First-principles data

At the GGA-PBEsol level, tetragonal ScCu₂O₄ in No. 88 shows a V/N of 10 Å³ per atom.

At the GGA-PBEsol level, monoclinic SrMg₃PbN₄ in No. 8 shows a V/N of 15 Å³ per atom.

According to SevenNet-0 (machine-learned potential), orthorhombic ordered Cd₀.₅Zn₀.₅Te in No. 38 has a V/N of 28 Å³ per atom.

According to r2SCAN+rVV10, tetragonal MnFe₃In₄ in No. 123 (remark: doubtful: it relaxed to a cell whose proportions differ from the given one's by over 8%) has a V/N of 17 Å³ per atom.

According to optPBE-vdW, rock-salt CaO in Fm-3m has a V/N of 14 Å³ per atom. In the lab, it shows a volume of 13.95 Å³/atom (298 K, diffraction).

At the r²SCAN level, hexagonal MnNiSi in No. 194 (pressure: 1.5 GPa) (remark: doubtful) shows a V/N of 12 Å³ per atom.

According to rev-vdW-DF2, triclinic Y₄Bi₂Se₉ in No. 2 has a V/N of 29 Å³ per atom.

According to r²SCAN, tetragonal LiCd₂GaS₄ in No. 82 has a V/N of 22 Å³ per atom.

At the GGA-PBEsol level, orthorhombic V₃WCo₂Ge₃ in No. 38 shows a V/N of 13 Å³ per atom.

At the HSE level, rhombohedral KYIn₂Cl₆ in No. 146 (R3 configuration, 70% heteroatomic pairs) (remark: doubtful: it relaxed to a cell whose proportions differ from the given one's by over 8%) shows a V/N of 34 Å³ per atom.

At the GGA-PBEsol level, La2PdPtIn2N2 in P21/m shows a V/N of 19 Å³ per atom.

According to PET-OMat-S (machine-learned potential), orthorhombic CsPbBr₃ in No. 63 (uniaxial strain ε = +2% along [100]) has a V/N of 41 Å³ per atom. As measured, unstrained CsPbBr3 (Pnma) has a volume of 39.83 Å³/atom (diffraction).

According to r2SCAN+SOC, orthorhombic ordered Be₂Hf₀.₂₅Ti₀.₇₅ in No. 69 has a V/N of 12 Å³ per atom.

According to r²SCAN, monoclinic Cu₂SiSe₃ in No. 9 has a V/N of 21 Å³ per atom.

According to PET-MAD-S 1.6 (machine-learned potential), SnGe3Pb6 in I-4m2 (+3% biaxial strain in the (001) plane) has a V/N of 36 Å³ per atom.

At the HISS level, orthorhombic BaAg₂ZnSb in No. 44 shows a V/N of 25 Å³ per atom.

According to TM, cubic Ba₂MnNbO₆ in No. 225 (remark: not the ground state) has a V/N of 13 Å³ per atom.

According to rev-vdW-DF2, Ge2Ga2Te5 in P-3m1 (-1% biaxial strain in the (0001) plane) has a V/N of 27 Å³ per atom.

At the SevenNet-l3i5 (machine-learned potential) level, orthorhombic Ru₃CoAgAl₄ in No. 42 shows a V/N of 14 Å³ per atom.

At the GGA-PBEsol level, orthorhombic Co₂Ni₂Cu₃ in No. 44 shows a V/N of 11 Å³ per atom.

At the HSE level, monoclinic Pt₂SnGeSe₂ in No. 4 (under biaxial strain of -3% in the (001) plane) shows a V/N of 19 Å³ per atom.

According to r²SCAN, SiC in P-3m1 has a V/N of 11 Å³ per atom. In the lab, SiC (R3m) shows a volume of 10.35 Å³/atom (diffraction).

According to HSE, triclinic Ba₄Hg₂AsP₃ in No. 1 (P1 configuration, 44% heteroatomic pairs) has a V/N of 31 Å³ per atom.

At the r²SCAN level, Fe4Ge in I4/m (spins parallel) (remark: doubtful) shows a V/N of 12 Å³ per atom.